When a freestanding sheet of TiSnF8 (both in-plane lattice constants changed by +2%) is calculated with PBEsol, the E_vac − E_VBM is 10.38 eV. When Hf2N2Se (space group P-3m1) is calculated with r²SCAN, the second-order elastic constant C13 is 95.36 GPa, the second-order elastic constant C33 is 287.4 GPa, the second-order elastic constant C44 is 100.3 GPa, the Poisson's ratio (Voigt–Reuss–Hill average) is 0.278, the isotropic aggregate VP is 5.305 km s⁻¹ and the transverse sound velocity vt of the polycrystalline aggregate is 2.944 km s⁻¹. When PtCu5Al6 (space group Pmmm) is calculated with PBE, the ΔEf is -0.32 eV/atom. When tetragonal Sc2AlN3 (space group No. 139) is calculated with PBE, the second-order elastic constant C33 is 370.6 GPa, the second-order elastic constant C44 is 177.3 GPa, the Poisson's ratio (Voigt–Reuss–Hill average) is 0.195, the isotropic aggregate VP is 9.957 km s⁻¹, the transverse sound velocity vt of the polycrystalline aggregate is 6.127 km s⁻¹ and the ΘD (elastic) is 914.2 K. When cubic CaZrO3 (space group Pm-3m) (at 2.5 GPa) is calculated with PET-OMat-S (machine-learned potential), the compression modulus is 167 GPa. Experimentally, CaZrO3 (Pnma) has a bulk modulus of 154 GPa (high-pressure diffraction). When orthorhombic KYZr2O6 (space group No. 38) is calculated with PBEsol, the calculated band gap is 3.65 eV. We ran PBE on orthorhombic TaNb2N3 (space group No. 63) (Cmcm ordering, 44% unlike pairs) and found that its electronic density of states near the Fermi level (within about 0.4 eV) is 0.195 states/eV per atom and its energy difference ΔE with respect to the Amm2 ordered configuration is -0.463 meV atom⁻¹. When orthorhombic GaAl2P3 (space group No. 36) (Cmc21 ordering, 56% unlike pairs) is calculated with PBE+D3 (remark: doubtful: it includes the strain energy of another functional's geometry), the ΔEf is -0.60 eV/atom. We ran PBEsol on CuPt-ordered InGaAs2 (space group R3m) (-0.5% biaxial strain in the (0001) plane) and found that its energy difference ΔE with respect to the unstrained lattice is 0.650 meV atom⁻¹ and its half-trace of the in-plane stress tensor (compression negative) is -0.683 GPa. When orthorhombic TaIrNi (space group No. 62) (lattice fixed to that of TaIrSi) is calculated with PBEsol, the electronic density of states near the Fermi level (within about 0.4 eV) is 1.003 states/eV per atom. We ran MACE-MPA-0 (machine-learned potential) on orthorhombic RuCo3PtSi10 (space group No. 44) and found that its frequency of the lowest Γ-point optical mode (negative values denote imaginary frequencies) is 50.50 cm-1. We ran PBE on NiBNP (space group P-6m2) (+2.4% biaxial strain in the (0001) plane) and found that its electronic density of states near the Fermi level (within about 0.2 eV) is 0.577 states/eV per atom. When Sr4ScNbSe8 (space group C2/m) is calculated with MACE-MPA-0 (machine-learned potential), the frequency of the lowest Γ-point optical mode (negative values denote imaginary frequencies) is -73.42 cm-1. We ran r²SCAN on hexagonal CdS (space group No. 194) (at a pressure of 3 GPa) (remark: doubtful: it includes the strain energy of another functional's geometry) and found that its enthalpy relative to the wurtzite phase is 49.44 meV atom⁻¹. When CuAlSiSe4 (space group I-4) is calculated with LDA (remark: doubtful), the hole effective mass mh* harmonically averaged over directions is 0.380 m₀. We ran SevenNet-l3i5 (machine-learned potential) on VAu4 (space group I4/m) (+2.4% biaxial strain in the (110) plane) and found that its V/N is 17.6 Å^3/atom. We ran LDA on CuGaCl4 (space group C2/m) (remark: doubtful: it includes the strain energy of another functional's geometry) and found that its ΔEf is -0.98 eV/atom. When orthorhombic Ge5Si (space group No. 44) (+0.75% (001) biaxial strain) is calculated with r²SCAN, the frequency of the lowest Γ-point optical mode (negative values denote imaginary frequencies) is 86.27 cm-1. When zinc-blende AlP is calculated with PBE, the εs is 10.4. In the lab, it shows a static permittivity of 9.8 (compilation). We ran PBE+D3(BJ) on 2H-SnS2 (space group P-3m1) (-1.2% uniaxial strain along [1-100]) (remark: without LO-TO splitting) and found that its ω_max(Γ) is 337 cm-1. Measurements on unstrained SnS2 (P-3m1) find a highest zone-centre phonon of 339 cm⁻¹ (single crystal, room-temperature far-infrared reflectivity). When cubic FePtNi2 (space group No. 216) is calculated with PBEsol (remark: doubtful), the crystal density is 13.13 g cm⁻³, the mean nearest-neighbour distance is 2.473 Å, the lattice constant a is 5.711 Å and the average distance from the Pt site to its 8 nearest neighbors is 2.473 Å. We ran PET-OMat-S (machine-learned potential) on orthorhombic Ni3Ag3Al2 (space group No. 25) (-2% (001) biaxial strain) and found that its energy difference ΔE with respect to the unstrained lattice is 5.102 meV atom⁻¹ and its half-trace of the in-plane stress tensor (compression negative) is -2.929 GPa. When CsLuTi2O6 (space group Amm2) is calculated with PBEsol+U, the hole effective mass mh* harmonically averaged over directions is 1.493 m₀. When rhombohedral Hf2Nb2VC5 (space group No. 160) (at a pressure of 4.5 GPa) is calculated with PBE, the electronic density of states near the Fermi level (within about 0.2 eV) is 0.337 states/eV per atom. When tetragonal Y2ScAlO6 (space group No. 123) is calculated with PBE, the calculated band gap is 2.42 eV. When Pb2ZrSnO6 (space group Cm) (+2.4% biaxial strain in the (001) plane) is calculated with SevenNet-0+D3(BJ) (machine-learned potential), the V/N is 14.8 Å^3/atom. When orthorhombic ordered NiGe0.5Si0.5 (space group No. 26) (+3% (001) biaxial strain) is calculated with PBE+rVV10L, the electronic density of states near the Fermi level (within about 0.2 eV) is 0.354 states/eV per atom, the energy difference ΔE with respect to the unstrained lattice is 15.99 meV atom⁻¹ and the half-trace of the in-plane stress tensor (compression negative) is 6.234 GPa. When orthorhombic ordered PbHf0.5Ti0.5O3 (space group No. 25) (+2.4% (100) biaxial strain) is calculated with PBEsol, the calculated minimum direct energy gap is 2.345 eV. When rhombohedral Si5CGe4 (space group No. 160) (+3% [1-100] uniaxial strain) is calculated with r²SCAN, the electronic density of states near the Fermi level (within about 0.2 eV) is 0.043 states/eV per atom, the energy difference ΔE with respect to the unstrained lattice is 7.059 meV atom⁻¹ and the uniaxial stress σ (positive in tension) is 3.773 GPa. When monoclinic ordered InAs0.625Sb0.375 (space group No. 6) (+1.5% (100) biaxial strain) is calculated with PET-OMat-S (machine-learned potential), the V/N is 32.9 Å^3/atom. When fluorite-type NiSi2 (-1.5% (111) biaxial strain) is calculated with vdW-DF-C09, the N(EF) is 0.294 states/eV per atom, the mean Fermi velocity ⟨vF⟩ is 6.447 10⁵ m/s, the energy difference ΔE with respect to the unstrained lattice is 4.782 meV atom⁻¹ and the half-trace of the in-plane stress tensor (compression negative) is -4.114 GPa. When trigonal ordered CuGa0.5Al0.5O2 (space group No. 164) is calculated with PBE, the shear modulus (VRH average) is 67.86 GPa, the E_Hill is 178.2 GPa, the second-order elastic constant C11 is 250.2 GPa, the second-order elastic constant C12 is 77.10 GPa and the second-order elastic constant C13 is 88.26 GPa.